Computed values

Q: What does PET-MAD-S 1.6 (machine-learned potential) give for TaNb4N5 in Cm (+1.5% biaxial strain in the (001) plane)?
A: The V/N is 11.2 A^3/atom.

Q: What does rev-vdW-DF2 give for Ge2SbGaTe5 in #156?
A: The V/N is 28.3 A^3/atom.

Q: What does MACE-MPA-0 (machine-learned potential) give for tetragonal zirconium oxide?
A: The V/N is 11.8 A^3/atom.
When it is measured, the volume is 11.16 Å³/atom (diffraction).

Q: What does GGA-PBE give for double perovskite caesium silver antimony chloride in #225 (-3% uniaxial strain parallel to [001])?
A: The V/N is 31.7 A^3/atom.
When unstrained Cs2AgSbCl6 (Fm-3m) is measured, the volume is 30.32 Å³/atom (213 K, diffraction).

Task: estimate the GGA-PBE result for BaSrOSe in P4/mmm (at 2 GPa).
Answer: V/N 26.5 A^3/atom

Q: What does PET-OMat-S (machine-learned potential) give for 3C-elemental silver?
A: The V/N is 17.9 A^3/atom.
Experiment gives it a volume of 17.05 Å³/atom (293 K, diffraction).

Q: What does GGA-PBE give for α-NiS in P63/mmc (-0.75% uniaxial strain along [1-100])?
A: The V/N is 13.4 A^3/atom.
When unstrained NiS (P63/mmc) is measured, the volume is 13.60 Å³/atom (diffraction).

Q: What does PBE+U give for Li3Ni3OF7 in #160?
A: The V/N is 10.8 A^3/atom.